First-principles data

PBEsol run on monoclinic Pd4AuAgSn4 intermetallic (Pm) finished: bulk elastic modulus = 120 GPa
SevenNet-l3i5 (machine-learned potential) run on hexagonal NaGaSbH (P63mc) finished: bulk elastic modulus = 21 GPa
PET-OMat-S (machine-learned potential) run on monoclinic Ni3Au3Sn2 intermetallic (Pm) finished: bulk elastic modulus = 123 GPa
r2SCAN run on tetragonal SrAu2Al2 intermetallic (P4/nmm) finished: bulk elastic modulus = 82 GPa
r2SCAN run on orthorhombic Ta2RhPt intermetallic (Cmmm) finished: bulk elastic modulus = 262 GPa
EAM (force field) run on Co3AuNi4 (Cm) finished: bulk elastic modulus = 165 GPa
r2SCAN run on hexagonal uranium arsenide (UAs) (P63/mmc), starting from the NiAs-type structure (remark: doubtful: the cell isn't fully relaxed) finished: bulk elastic modulus = 55 GPa; vs lab value: UAs (Fm-3m): bulk modulus 90 GPa
vdW-DF2 run on monoclinic zinc bromide ZnBr3 (C2) (remark: doubtful: it relaxed to a cell whose proportions differ from the given one's by over 8%) finished: bulk elastic modulus = 12 GPa
HSE06 run on tetragonal vanadium disilicide (VSi2) (I4/mmm) finished: bulk elastic modulus = 195 GPa; vs lab value: VSi2 (P6222): bulk modulus 167.2 GPa (single crystal, Hill average of measured single-crystal elastic constants)
PET-OMat-S (machine-learned potential) run on tetragonal Zn8Sn intermetallic (I4/mmm), at the lattice parameters of Cu8Sn finished: bulk elastic modulus = 188 GPa
PET-OMat-S (machine-learned potential) run on cubic IrIn4 intermetallic (Im-3m), at the lattice parameters of FeIn4 finished: bulk elastic modulus = 100 GPa
AM05 run on hexagonal Mg2ZnBN3 (P63/mmc) finished: bulk elastic modulus = 118 GPa
PET-OMAD-S (machine-learned potential) run on GeSn5N8 (F-43m) finished: bulk elastic modulus = 180 GPa
rVV10 run on cubic LaRuZn4 intermetallic (F-43m) finished: bulk elastic modulus = 93 GPa
PBEsol run on tetragonal NpSbS (P4/nmm) finished: bulk elastic modulus = 84 GPa
vdW-DF-cx run on cubic Ta3Hg intermetallic (Pm-3n) finished: bulk elastic modulus = 200 GPa
rVV10 run on monoclinic CoTeCl (C2/m) finished: bulk elastic modulus = 38 GPa
PET-MAD-S 1.6 (machine-learned potential) run on tetragonal yttrium scandium sulfide YScS (P4/nmm) finished: bulk elastic modulus = 52 GPa
r2SCAN run on cubic CaSn3 intermetallic (Pm-3m) finished: bulk elastic modulus = 49 GPa
SevenNet-0 (machine-learned potential) run on Ge5Si4C3 (Pm) finished: bulk elastic modulus = 62 GPa
PET-MAD-S 1.6 (machine-learned potential) run on hexagonal rubidium potassium sodium phosphide RbKNaP (P63mc) finished: bulk elastic modulus = 16 GPa
HSE06 run on tetragonal Rb2SCl4 (I4/mmm) finished: bulk elastic modulus = 11 GPa
PET-OMat-S (machine-learned potential) run on NbSb (P213) finished: bulk elastic modulus = 132 GPa
rVV10 run on trigonal Hf4ZrS8Te2 (P3m1) finished: bulk elastic modulus = 36 GPa